First-principles data

## monoclinic Co₅PdNi (Cm), (001) in-plane biaxial strain of -2%
DFT (PBE) results
unit-cell parameter a: 8.259 Å
unit-cell edge length b: 2.503 Å
unit-cell parameter c: 7.756 Å
crystal density: 9.578 g cm⁻³
mean nearest-neighbour distance: 2.475 Å
smallest first-neighbour distance of palladium: 2.503 Å

## tetragonal Ru₄HfZrSi₄ (P4/mmm)
DFT (r2SCAN) results
V/N: 15.4 Å³ per atom

## monoclinic GeSi₁₁ (Cm), +3.6% biaxial strain in (001), no Poisson relaxation
optB88-vdW results
computed lowest direct bandgap: 0.925 eV

## tetragonal TiWCu₂ (P4mm)
SevenNet-0 (machine-learned potential) results
remark: doubtful: it relaxed to a cell whose proportions differ from the given one's by over 8%
K0: 193 GPa

## Ruddlesden-Popper Sr2SnO4 (I4/mmm)
PET-MAD-S 1.6 (machine-learned potential) results
V/N: 14.9 Å³ per atom

## Lu5Ni2In4 (Pbam)
DFT (PBE) results
unit-cell parameter a: 7.837 Å
unit-cell edge length b: 17.62 Å
unit-cell parameter c: 3.543 Å

## ZrTiSe4 (P-4m2)
WC results
V/N: 22.0 Å³ per atom
observed: ZrTiSe4 (P2/m): volume 23.13 Å³/atom (diffraction)

## cubic TiWCo₄ (F4̄3m), -3% strain along the [110] axis, no transverse cell relaxation
DFT (PBE) results
remark: doubtful
energy relative to the unstrained structure: 15.53 meV/atom

## cubic K₂TaNbO₆ (Fm3̄m)
DFT (r2SCAN) results
formation energy from the elements: -2.85 eV per atom

## ScNbGe2 (Amm2)
DFT (PBEsol) results
unit-cell parameter a: 7.691 Å
unit-cell edge length b: 3.746 Å
unit-cell parameter c: 4.835 Å
crystal density: 6.751 g cm⁻³
mean nearest-neighbour distance: 2.678 Å

## Ni
DFT (PBE) results
K0: 197 GPa
observed: bulk modulus 186 GPa (fcc)

## cubic Ir₃In (Pm3̄m)
MACE-MPA-0 (machine-learned potential) results
K0: 248 GPa

## rhombohedral NbV₂MoO₆ (R3)
DFT (PBE) results
remark: doubtful
magnetization M: 0.27 μB per atom

## cubic CsSnBr3 (Pm-3m)
GW (G₀W₀@PBE) results
computed lowest direct bandgap: 1.096 eV

## triclinic CdSnSiGeO₇ (P1), (001) in-plane biaxial strain of -1%
DFT (PBE) results
unit-cell parameter a: 4.763 Å
unit-cell edge length b: 5.492 Å
unit-cell parameter c: 5.658 Å
crystal density: 5.226 g cm⁻³
mean nearest-neighbour distance: 1.769 Å
smallest first-neighbour distance of oxygen: 1.620 Å

## orthorhombic AuCuSn₈ (C222), under uniaxial strain of -1.6% in the [010] direction
DFT (PBE) results
unit-cell parameter a: 6.587 Å
unit-cell edge length b: 11.64 Å
unit-cell parameter c: 6.619 Å
crystal density: 7.920 g cm⁻³
mean nearest-neighbour distance: 2.820 Å
smallest first-neighbour distance of tin: 2.805 Å

## cubic WO₃ (Pm3̄m), (110) in-plane biaxial strain of +1.5%
DFT (PBE) results
energy relative to the unstrained structure: 8.233 meV/atom
average in-plane stress (σxx + σyy)/2 (tensile > 0): 6.077 GPa

## GeSi5 (Cm), +2.4% biaxial strain in the (001) plane
PBE0@PBE results
computed lowest direct bandgap: 1.638 eV

## monoclinic Zn₆GaAl₃O₁₂ (Cm)
DFT (PBE) results
unit-cell parameter a: 28.05 Å
unit-cell edge length b: 3.164 Å
unit-cell parameter c: 5.480 Å
crystal density: 5.029 g cm⁻³
mean nearest-neighbour distance: 1.949 Å
β (conventional cell): 93.73 deg

## tetragonal ScAlN₂ (P4/mmm), (110) in-plane biaxial strain of -1.6%
DFT (LDA) results
hole effective mass mh* harmonically averaged over directions: 0.238 m₀
energy relative to the unstrained structure: 8.180 meV/atom
average in-plane stress (σxx + σyy)/2 (tensile > 0): -8.786 GPa

## AuCu3-type LuPd₃
DFT (PBEsol) results
density of electronic states g(E) within roughly 0.2 eV on either side of the Fermi level: 0.595 states/eV per atom
Fermi velocity averaged over the Fermi surface: 3.995 10⁵ m/s

## trigonal Ca₂NF (P3̄m1)
PET-MAD-S 1.6+D3(BJ) (machine-learned potential) results
formation energy from the elements: -2.24 eV per atom

## hexagonal Cs₂MnGe₃O₉ (P6₃/m)
PBE+U results
magnetization M: 0.00 μB per atom

## orthorhombic TaMo (Cmmm), lattice fixed to that of WMo
DFT (PBE) results
remark: without LO-TO splitting
highest optical phonon frequency at Γ: 241 cm-1